{"compound": "MgSc2Pd4Sn", "space_group": "R-3m", "method": "GAM", "DOS near EF (about ±0.4 eV) [states/eV per atom]": 0.487}
{"compound": "Zr4V8W4CN7", "space_group": "Fmm2, orthorhombic", "method": "r2SCAN+SOC", "calculated band gap Eg [eV]": 0.00}
{"compound": "zinc-blende ScN", "space_group": "F-43m, cubic", "method": "MACE-MPA-0+D3(BJ) (machine-learned potential)", "mean atomic volume [Å³ per atom]": 14.4, "experimental value": "ScN (Fm-3m): volume 10.94 Å³/atom (diffraction)"}
{"compound": "SnNbVS6", "space_group": "P3m1, trigonal", "system": "P_S (site 5 of 6), 4.17% P doping", "method": "HSE06+D3(BJ)", "remark": "doubtful: the cells may differ in a second way, such as a distortion that only some of them made, so their differences needn't come from the stated change", "total spin moment ms of the cell [Bohr magnetons]": 4.999, "largest atomic spin magnetic moment [Bohr magnetons]": 1.445}